Q: What does r²SCAN give for a (010)-cut slab of AgCaGe2 (about 8 Å thick (on the ordered crystal's own axes), with Cu for the outermost Ag)?
A: The WF is 4.00 eV.

Task: estimate the GGA-PBEsol result for MnP-type tungsten phosphide(010) (8.1 Å film).
Answer: γ_surf 2.36 J/m2

Q: What does DFT-LDA give for Sc substituting for Ti in anatase TiO2 (I41/amd) (1 in 10)?
A: The theoretical largest energy gap near the Fermi level is 2.098 eV and the theoretical electronic gap between occupied and empty levels is 0.000 eV.
As measured, undoped TiO2 (anatase, I41/amd) has a band gap of 3.2 eV.

Task: estimate the GGA-PBEsol result for the Ga(Zn)⁰ defect in Ga2Zn2YSr (P-3m1) (24-atom cell, from the pure elements).
Answer: E_f -0.20 eV

Q: What does GGA-PBEsol give for the V(Fe)⁰ defect (next to 8 Fe) in GaFe5Ge2 (I4/mmm) (32-atom cell) (remark: doubtful)?
A: The electronic DOS in a window of about ±0.4 eV centered on the Fermi energy is 1.070 states/eV per atom, the spin polarisation near the Fermi level is 10.09 %, the cell spin magnetic moment is 0.886 μ_B and the highest spin moment of any atom is 2.338 μ_B.

Q: What does PET-OMat-S+D3(BJ) (machine-learned potential) give for the V(Ga)⁰ defect (site 1 of 3) in gallium(II) sulfide (GaS) (C2/m) (36-atom cell, S-rich)?
A: The E_f is 1.40 eV.

Task: estimate the HSE result for Bi substituting for Si in monoclinic Cu2SiS3 (Cc) (1 in 6).
Answer: theoretical largest energy gap near the Fermi level 2.168 eV and theoretical electronic gap between occupied and empty levels 0.000 eV
Measurements on undoped Cu2SiS3 (Cc) find a band gap of 2.56 eV (powder).

Q: What does r²SCAN give for the (110) surface of Sr2Ca2In2N (I41/amd) (5.5 Å film)?
A: The electronic DOS in a window of about ±0.2 eV centered on the Fermi energy is 0.774 states/eV per atom.

Task: estimate the HSE result for the Ni(Cu)⁰ defect in Al8Cu2Ni3Rh3 (P4/mmm) (32-atom cell, from the pure elements) (remark: doubtful: it includes the strain energy of another functional's geometry).
Answer: E_f -0.96 eV

Q: What does HSE give for Ru4Ti5MgZr2 (I4/mmm) (middle pair)?
A: The electronic DOS in a window of about ±0.4 eV centered on the Fermi energy is 0.468 states/eV per atom.

Q: What does r²SCAN give for MoNaF6 (Fm-3m)?
A: The electronic DOS in a window of about ±0.2 eV centered on the Fermi energy is 0.974 states/eV per atom, the spin polarisation near the Fermi level is 100 % and the highest spin moment of any atom is 0.886 μ_B.

Task: estimate the r²SCAN+rVV10 result for the Au(Cu) defect in GaCu6O8 (I4/mmm) (1 in 12).
Answer: electronic DOS in a window of about ±0.4 eV centered on the Fermi energy 0.418 states/eV per atom

Q: What does GGA-PBEsol give for the (010) surface of eta-AuSn4 (Ccce) (11.7 Å film) (remark: doubtful)?
A: The electronic DOS in a window of about ±0.2 eV centered on the Fermi energy is 0.508 states/eV per atom.

Task: estimate the rVV10 result for an atomically thin sheet of WSTe (Imm2) (1 layer).
Answer: cleavage energy 0.48 J/m2

Task: estimate the optPBE-vdW result for Zn3S2Te(10-10) (P6_3mc) (10.3 Å film).
Answer: electron affinity 4.36 eV

Task: estimate the GGA-PBEsol result for CoCuLaP2 (I-4m2).
Answer: electronic DOS in a window of about ±0.4 eV centered on the Fermi energy 0.621 states/eV per atom

Q: What does HSE give for Heusler GaCo2Fe?
A: The electronic DOS in a window of about ±0.4 eV centered on the Fermi energy is 0.558 states/eV per atom, the spin polarisation near the Fermi level is -56.09 % and the highest spin moment of any atom is 3.231 μ_B.

Task: estimate the optB88-vdW result for Fe2LaC2(010) (Fddd) (4.3 Å film).
Answer: WF 2.76 eV

Q: What does r²SCAN give for the Mo(V) defect (12-fold site) in V5Sb4 (I4/m) (1 in 15)?
A: The energy of substitution is 0.05 eV.

Q: What does SOGGA11 give for Rh2AgSi (P4/mmm)?
A: The electronic DOS in a window of about ±0.4 eV centered on the Fermi energy is 0.489 states/eV per atom.

Task: estimate the r²SCAN result for the (10-10) surface of La6GaSn2 (P-62m) (14.1 Å film).
Answer: electronic DOS in a window of about ±0.2 eV centered on the Fermi energy 1.234 states/eV per atom

Q: What does r²SCAN give for the V(Mg)⁰ defect (site 1 of 5) in CoMg13 (C2/m) (28-atom cell)?
A: The average displacement of first-nearest-neighbor atoms away from the defect site is -0.094 Å and the maximum atomic displacement in the host lattice is 0.714 Å.

Task: estimate the optPBE-vdW result for FeNaFr2Cl6(110) (Fm-3m) (7.3 Å film).
Answer: highest spin moment of any atom 3.832 μ_B

Task: estimate the HISS result for HCoOCl(11-20) (P6_3mc) (4.9 Å film).
Answer: theoretical bandgap 5.06 eV